First-principles data

## Ca2OSe (I-42d)
r2SCAN results
remark: without LO-TO splitting
highest Γ-point phonon frequency: 431 1/cm

## Ra2ZrSnO6 (Fm-3m, no. 225), +2% biaxial strain in the (001) plane
r2SCAN results
remark: without LO-TO splitting
highest Γ-point phonon frequency: 713 1/cm

## ordered Mg0.25Zn0.75Se (P-43m, no. 215)
vdW-DF3-opt2 results
remark: without LO-TO splitting
highest Γ-point phonon frequency: 298 1/cm

## tungstenite (WS2) (P6_3/mmc, no. 194), +2.25% shear strain between [0001] and [1-100]
optB88-vdW results
remark: without LO-TO splitting
highest Γ-point phonon frequency: 431 1/cm
experimental value: unstrained WS2 (P63/mmc): highest zone-centre phonon 438.3 cm⁻¹ (powder, 300 K, infrared reflectance)

## SrIrNiP2 (I-4m2, no. 119)
PBEsol results
remark: without LO-TO splitting
highest Γ-point phonon frequency: 364 1/cm

## Y2Sc3In2N7 (R3m, no. 160)
HSE06 results
remark: without LO-TO splitting
highest Γ-point phonon frequency: 642 1/cm

## HgV2O6 (C2/m, no. 12)
PET-OMat-S (machine-learned potential) results
remark: without LO-TO splitting
highest Γ-point phonon frequency: 945 1/cm

## CdHg5S2Te4 (P3m1, no. 156)
MACE-MPA-0 (machine-learned potential) results
remark: without LO-TO splitting
highest Γ-point phonon frequency: 243 1/cm

## SrCu (R-3m, no. 166)
HSE06 results
remark: without LO-TO splitting
highest Γ-point phonon frequency: 161 1/cm

## VGaF6 (R-3), on the lattice of NiGaF6
r2SCAN results
remark: without LO-TO splitting
highest Γ-point phonon frequency: 655 1/cm

## D1a Ni4W
PBEsol results
remark: without LO-TO splitting
highest Γ-point phonon frequency: 272 1/cm

## SrScIr4 (F-43m, no. 216), on the lattice of SrYIr4
PBEsol results
remark: without LO-TO splitting
highest Γ-point phonon frequency: 208 1/cm

## Pt2AgGa (I4/mmm, no. 139)
WC results
remark: without LO-TO splitting
highest Γ-point phonon frequency: 219 1/cm

## VPd2Ag (P4/mmm, no. 123)
HISS results
remark: without LO-TO splitting
highest Γ-point phonon frequency: 283 1/cm

## RbO2Cl (Cmcm, no. 63)
PBEsol results
remark: without LO-TO splitting
highest Γ-point phonon frequency: 822 1/cm

## PdIrGeSi (P4mm)
HSE06 results
remark: without LO-TO splitting
highest Γ-point phonon frequency: 380 1/cm

## La2AlPb (Amm2)
r2SCAN results
remark: without LO-TO splitting
highest Γ-point phonon frequency: 224 1/cm

## HgTe (F-43m, no. 216), -3% biaxial strain in the (001) plane
r2SCAN results
remark: without LO-TO splitting
highest Γ-point phonon frequency: 111 1/cm
experimental value: HgTe (zinc blende, F-43m): highest zone-centre phonon 116 cm⁻¹ (film, 1.5 K, resonant Raman scattering)

## LaCuO2 (Pmma, no. 51)
r2SCAN results
remark: without LO-TO splitting
highest Γ-point phonon frequency: 631 1/cm
experimental value: LaCuO2 (3-layer polytype, R-3m): highest zone-centre phonon 652 cm⁻¹ (powder, Raman)

## ordered Hg0.8Zn0.2S0.8Se0.2 (R3m, no. 160)
MACE-MPA-0 (machine-learned potential) results
remark: without LO-TO splitting
highest Γ-point phonon frequency: 281 1/cm

## HfWTiN3 (P-3m1, no. 164)
PET-OMAD-S (machine-learned potential) results
remark: without LO-TO splitting
highest Γ-point phonon frequency: 591 1/cm

## CoCuTi2 (Imm2, no. 44)
MACE-MPA-0 (machine-learned potential) results
remark: without LO-TO splitting
highest Γ-point phonon frequency: 233 1/cm

## wurtzite InSb, +1.5% shear strain between [0001] and [1-100]
PBEsol results
remark: without LO-TO splitting
highest Γ-point phonon frequency: 175 1/cm
experimental value: unstrained InSb (F-43m): highest zone-centre phonon 179.5 cm⁻¹ (300 K, THz-TDS and far-FTIR reflectivity)

## InGaAsP (P-4m2), +1.5% uniaxial strain along [001]
HSE06 results
remark: without LO-TO splitting
highest Γ-point phonon frequency: 352 1/cm